[AM05] quartz (silicon dioxide) [P3221, No. 154], +2% [0001] uniaxial strain, lateral dimensions fixed: energy relative to the unstrained cell = 1.706 meV/atom, uniaxial stress, positive in tension = 2.189 GPa
[DFT-PBEsol] hexagonal Al3 C3 In1 [P-6m2, No. 187], -0.75% axial strain in the [1-100] direction: volume = 13 Å³ per atom
[LAK] PbGe [F-43m]: volume = 35 Å³ per atom
[DFT-PBEsol] rhombohedral ordered Sn0.75Ge0.25Te [R3m, No. 160], (10-10) in-plane biaxial strain of -2.4%: volume = 29 Å³ per atom
[PBE+D3(BJ)] trigonal ordered W0.25Mo0.75Se1.75Te0.25 [P3m1, No. 156]: lattice constant a = 3.305 Å, lattice constant c = 25.76 Å, density = 7.850 g/cm³, mean distance to the nearest neighbour = 2.547 Å
[DFT-PBEsol] half-Heusler MnPtSn [F-43m], -1% biaxial strain in the (111) plane: density of states within about 0.2 eV of the Fermi level = 0.609 states/eV per atom, mean Fermi velocity = 5.059 10⁵ m/s, spin polarisation near the Fermi level = -18.68 %, largest spin moment on one atom = 3.585 μB, energy relative to the unstrained cell = 1.625 meV/atom, mean in-plane stress, positive in tension = -1.394 GPa [experimental value: unstrained MnPtSn (cubic half-Heusler, F-43m): ordered moment 3.52 μB (for Mn, 2 K, powder neutron diffraction)]
[DFT-PBE] monoclinic Co2 O1 S1 Sb2 [Pm, No. 6], (010) in-plane biaxial strain of -0.75%: volume = 16 Å³ per atom
[DFT-PBE] orthorhombic In1 Lu1 N3 Sc1 [Imm2, No. 44]: calculated band gap = 1.1 eV
[DFT-PBE] fluorite-type PtSn2 [Fm-3m, No. 225]: density of states within about 0.2 eV of the Fermi level = 0.364 states/eV per atom, mean Fermi velocity = 8.853 10⁵ m/s, shear modulus (Hill average) = 24.04 GPa, Young's modulus (Hill average) = 66.32 GPa, elastic constant C11 = 131.4 GPa, elastic constant C12 = 71.62 GPa
[PBE+D3(BJ)] CdAl2SiO6 [P-3m1]: mean electron mass = 0.39 electron masses
[r2SCAN+D3(BJ)] rhombohedral Pt1 Te1 [R-3m, No. 166], (10-10) in-plane biaxial strain of -1.2%: density of states within about 0.2 eV of the Fermi level = 0.441 states/eV per atom, mean Fermi velocity = 8.517 10⁵ m/s, energy relative to the unstrained cell = 2.101 meV/atom, mean in-plane stress, positive in tension = -1.205 GPa
[WC] orthorhombic ordered Sn0.5Ge0.5 [Pmna, No. 53]: volume = 29 Å³ per atom
[r2SCAN+SOC] orthorhombic Ba1 Hf1 O6 Sn1 Sr1 [Pmmm, No. 47], +1.6% axial strain in the [010] direction: energy relative to the unstrained cell = 2.777 meV/atom, uniaxial stress, positive in tension = 3.972 GPa
[AM05] InP (indium(III) phosphide): calculated smallest direct gap = 0.429 eV [experimental value: band gap 1.35 eV (cubic (-43m))]
[DFT-PBEsol] 211 MAX phase vanadium aluminium carbide, +2% axial strain in the [0001] direction: volume = 12 Å³ per atom
[DFT-PBE] hexagonal B2 Li1 Zn1 [P-6m2, No. 187], 6 GPa: lattice constant a = 3.788 Å, lattice constant c = 3.180 Å, density = 3.948 g/cm³, mean distance to the nearest neighbour = 1.888 Å
[PET-OMat-S (machine-learned potential)] trigonal ordered Mg0.5Cd0.5Se [P3m1, No. 156], (11-20) in-plane biaxial strain of -0.75%: energy relative to the unstrained cell = 0.650 meV/atom, mean in-plane stress, positive in tension = -0.487 GPa
[DFT-r2SCAN] rhombohedral perovskite lanthanum aluminum oxide: calculated band gap = 4.4 eV [experimental value: band gap 5.6 eV (perovskite)]
[DFT-r2SCAN] tetragonal B1 La1 N1 Ni1 [P4/nmm, No. 129], (100) in-plane biaxial strain of +3%: density of states within about 0.2 eV of the Fermi level = 0.431 states/eV per atom
[DFT (LDA)] rhombohedral BiSb (bismuth antimonide) [R3m, No. 160], +1.5% axial strain in the [0001] direction (remark: without LO-TO splitting): top optical phonon = 125 cm⁻¹
[Tersoff (force field)] BN (boron nitride), sheet, uniaxial ε = +1.2% along the shortest lattice translation: lowest optical phonon at the zone centre (negative if imaginary) = 884.9 cm⁻¹
[DFT-PBE] Mn4ZnO8 [C2/m], +1.6% biaxial strain in the (001) plane: net moment = 0.1 μB per atom
[rev-vdW-DF2] TiZn2 [Fd-3m]: volume = 15 Å³ per atom [experimental value: TiZn2 (P63/mmc): volume 15.19 Å³/atom (diffraction)]
[DFT-PBE] CsRbBr8 [Pc], on the lattice of CsRbI8: mean distance to the nearest neighbour = 2.783 Å, mean distance from the Br site to its first shell of neighbours = 2.594 Å
[DFT (LDA)] tetragonal As2 In3 P1 [I-4m2, No. 119] (remark: doubtful): elastic constant C44 = 36.35 GPa, Poisson's ratio (Hill average) = 0.313, Vickers hardness (empirical estimate) = 4.146 GPa, longitudinal speed of sound in a polycrystal = 4.274 km/s, transverse speed of sound in a polycrystal = 2.231 km/s, elastic Debye temperature = 249.7 K
[DFT-PBE] monoclinic ordered Mg0.875Zn0.125O [P2/m, No. 10], 1.5 GPa: longest distance from Mg to its first shell of neighbours = 2.129 Å, change in volume = -0.952 %
[MACE-MPA-0 (machine-learned potential)] rock-salt gallium(III) nitride [Fm-3m, No. 225]: shear modulus (Hill average) = 113.5 GPa, Young's modulus (Hill average) = 286.9 GPa, energy relative to the wurtzite structure = 505.7 meV/atom, Poisson's ratio (Hill average) = 0.264, longitudinal speed of sound in a polycrystal = 7.021 km/s, transverse speed of sound in a polycrystal = 3.979 km/s [experimental value: GaN (P63mc): shear modulus 120 GPa (isotropic average), Young's modulus 295 GPa (nanoindentation), longitudinal speed of sound 7.8 km/s (from the single-crystal elastic constants), transverse speed of sound 4.444 km/s (single crystal, average of measured single-crystal elastic constants); GaN (wurtzite, P63mc): Poisson's ratio 0.23]
[r2SCAN+D3(BJ)] rhombohedral Au1 Cl4 In1 [R-3m, No. 166]: calculated smallest direct gap = 1.940 eV
[DFT (LDA)] AgSrAs [P42/mmc]: hole mass (harmonic mean over directions) = 0.505 m_e
[DFT-PBE] tetragonal ordered ZnS0.5Se0.5 [P-4m2, No. 115]: lattice constant a = 3.956 Å, lattice constant c = 11.16 Å, density = 4.596 g/cm³, mean distance to the nearest neighbour = 2.410 Å
[DFT-PBE] In3AlO6 [R3], +1.2% biaxial strain in the (0001) plane: lattice constant a = 5.456 Å, lattice constant c = 14.12 Å, density = 6.396 g/cm³, mean distance to the nearest neighbour = 2.029 Å, shortest distance from O to its first shell of neighbours = 1.947 Å, longest distance from O to its first shell of neighbours = 2.321 Å
[RPBE] trigonal Co3 Mg1 O4 [P3m1, No. 156] (remark: doubtful: it includes the strain energy of another functional's geometry): energy of formation = -1.0 eV per atom